DFT results

Fe3Co2Pt4 in C2/m, (001) surface, 15.0 Å film
functional: r2SCAN
magnetic moment: 1.6 μB/atom

orthorhombic Ga<sub>3</sub>NPAs(0 1 0) slab in No. 44, d<sub>slab</sub> = 5.5 Å
functional: PBEsol
electron work function: 4.8 eV

In2Ga3P4As in Imm2
functional: PBEsol
longitudinal acoustic velocity (polycrystalline average): 5.234 km s⁻¹
transverse wave speed c<sub>T</sub> in a polycrystalline solid: 2.957 km s⁻¹
θ<sub>D</sub> from the mean sound velocity: 346.1 K

hexagonal Pt<sub>2</sub>Si<sub>3</sub> in No. 194, substitutional Fe impurity at the Si site (6-fold site), doped with 4.17% iron
functional: r2SCAN
electronic density of states near the Fermi level (within about 0.4 eV): 0.261 states/eV per atom
spin polarization around the Fermi energy: 2.12 %
total magnetization of the cell: 3.348 Bohr magnetons
maximum local spin moment: 3.339 Bohr magnetons

tetragonal NbHf<sub>2</sub>CN<sub>2</sub> in No. 107, substitutional Ta impurity at the Hf site (next to 4 C and 2 N), substituted fraction x = 1/10
functional: PET-OMat-S (machine-learned potential)
substitution energy E<sub>sub</sub>: 0.9 eV

Sr3Mg2Au3Sn in Amm2, (010) surface, 13.5 Å film
functional: r2SCAN
surface energy per unit area: 0.8 J m-2

cubic InAu<sub>2</sub>Th in No. 225
functional: PET-OMat-S (machine-learned potential)
atomic volume: 23 Å^3/atom
observed: volume 22.09 Å³/atom (diffraction)

monoclinic SnVS<sub>2</sub>Se<sub>2</sub> in No. 6, two-dimensional crystal, 1-layer
functional: MACE-MPA-0 (machine-learned potential)
remark: doubtful: it includes the strain energy of another functional's geometry
E<sub>form</sub>: -0.5 eV per atom

monoclinic Mo<sub>2</sub>V<sub>7</sub>(0 0 1) slab in No. 12, d<sub>slab</sub> = 8.5 Å
functional: SCAN+rVV10
remark: doubtful: it includes the strain energy of another functional's geometry
surface energy per unit area: 3.2 J m-2

hexagonal Bi<sub>3</sub>Se<sub>3</sub>O in No. 176, substitutional Cl impurity at the O site, substituted fraction x = 1/4
functional: HISS
remark: doubtful
electronic density of states near the Fermi level (within about 0.4 eV): 0.246 states/eV per atom

manganese aluminum, (100)-oriented film, with a thickness of about 8 Å, orientation given in the ordered crystal's own axes
functional: PBEsol
a-axis length: 2.731 Å
unit-cell edge length b: 4.376 Å
mean NN distance: 2.565 Å
thickness between the outermost atoms: 6.662 Å

tetragonal ordered LaCoGe<sub>0.5</sub>Si<sub>0.5</sub> in No. 99
functional: r2SCAN
electronic density of states near the Fermi level (within about 0.4 eV): 0.670 states/eV per atom
spin polarization around the Fermi energy: 4.60 %
maximum local spin moment: 0.739 Bohr magnetons